Simulation summary

Crystal, Space group, System, Functional, Remark, Result, experiment
W4S2Te3Se3, Pm, -, r2SCAN+rVV10, -, hole mass (harmonic mean over directions) 0.948 m_e; shear modulus (Hill average) 37.27 GPa; Young's modulus (Hill average) 89.33 GPa; Poisson's ratio (Hill average) 0.199, -
WTaSiGe3, C2, -, PBEsol, -, volume 15.1 Å³/atom, -
rock-salt GaTe, Fm-3m, +0.5% uniaxial strain along [110], LDA, -, volume 24.4 Å³/atom, unstrained GaTe (C2/m): volume 29.94 Å³/atom (diffraction)
Pd5Ag2As, I4/mmm, -, PET-MAD-S 1.6 (machine-learned potential), doubtful: it relaxed to a cell whose proportions differ from the given one's by over 8%, lowest optical phonon at the zone centre (negative if imaginary) 32.69 cm⁻¹, -
51R-carborundum, -, +1.2% strain applied along the [0001] axis, MACE-MPA-0+D3(BJ) (machine-learned potential), -, volume 10.4 Å³/atom, "unstrained SiC (51-layer polytype, R3m): volume 10.34 Å³/atom (diffraction)"
Ta4Hf5, P-3m1, -, r2SCAN, -, density of states within about 0.2 eV of the Fermi level 1.189 states/eV per atom; elastic constant C11 168.5 GPa; elastic constant C12 161.2 GPa; elastic constant C13 83.97 GPa; elastic constant C33 215.1 GPa; elastic constant C44 10.96 GPa, -
PtZnPb2O6, R3, -, mTASK, -, mean electron effective mass 0.92 m_e, -
cadmium orthogermanate, I-42d, -, r2SCAN, -, elastic constant C33 109.2 GPa; elastic constant C44 35.09 GPa; Poisson's ratio (Hill average) 0.406; longitudinal speed of sound in a polycrystal 4.237 km/s; transverse speed of sound in a polycrystal 1.689 km/s; elastic Debye temperature 233.7 K, -